DFT results

At the PET-OMat-S+D3(BJ) (machine-learned potential) level, tetragonal AgCdPS4 (I-4, No. 82) shows a bulk modulus of 31 GPa.
According to PBEsol+DMFT, D022 VPt3 (I4/mmm) (-0.75% biaxial strain in the (100) plane) has a largest lasting moment of a d shell in the paramagnet of 0.641 μB, a largest instantaneous moment of a d shell of 1.968 μB and a mass enhancement of the quasiparticles of 1.376.
At the r2SCAN level, Pt2NiAgCo8 (P2/m) shows a density of states within about 0.4 eV of the Fermi level of 0.724 states/eV per atom, a spin polarisation near the Fermi level of -64.08 % and a largest spin moment on one atom of 2.120 μB.
At the PET-OMAD-S (machine-learned potential) level, orthorhombic Al2In2NPAs2 (Amm2, No. 38) shows an energy relative to the Pmm2 order of -8.994 meV/atom.
At the HSE06 level, monoclinic YGaN2 (C2/m, No. 12) shows a calculated smallest direct gap of 2.793 eV.
According to PBEsol, monoclinic Co4Pt3Mn2 (C2/m, No. 12) (-2.4% biaxial strain in the (001) plane) has a calculated band gap of 0.00 eV.
According to r²SCAN+D3(BJ), triclinic C18H16N2O4 (P-1, No. 2) (-1% biaxial strain in the (100) plane) has an energy relative to the unstrained cell of 0.097 meV/atom and a mean in-plane stress, positive in tension of -0.148 GPa.
According to PBEsol, Ti4GaSn (P-6m2) (+1% biaxial strain in the (0001) plane) has a density of states within about 0.2 eV of the Fermi level of 1.038 states/eV per atom, an energy relative to the unstrained cell of 2.258 meV/atom and a mean in-plane stress, positive in tension of 2.939 GPa.
At the optB88-vdW level, orthorhombic Ru6Al5P (Immm, No. 71) shows a density of states within about 0.4 eV of the Fermi level of 0.577 states/eV per atom.
At the r2SCAN level, Ca2Au5Al2 (P4/mmm) shows a formation energy of -0.63 eV per atom.
At the HSE06 level, MgLa2Cu3Al4 (P-4m2) shows a shear modulus (Hill average) of 36.17 GPa, a Young's modulus (Hill average) of 93.12 GPa, an elastic constant C11 of 108.6 GPa, an elastic constant C12 of 57.09 GPa, an elastic constant C13 of 57.41 GPa and an elastic constant C33 of 96.59 GPa.
At the PBEsol+SOC level, tetragonal DyPtSb (I-4m2, No. 119) (-1% uniaxial strain along [001]) shows a magnetic moment of 0.00 μB per atom.
At the SCAN+rVV10 level, rhombohedral LaZnPTe (R-3m, No. 166) (remark: doubtful: it includes the strain energy of another functional's geometry) shows a formation energy of -0.97 eV per atom.
At the PBEsol level, tetragonal Fe5Pt3 (I4/mmm, No. 139) shows a transverse speed of sound in a polycrystal of 2.331 km/s and an elastic Debye temperature of 331.8 K.
According to HSE06, tetragonal MgSc2SiN4 (I-42m, No. 121) has a calculated band gap of 3.64 eV.
According to r2SCAN, alpha-cristobalite germanium oxide has a volume of 14.7 Å³ per atom. In the lab, GeO2 (P42/mnm) shows a volume of 9.21 Å³/atom (diffraction).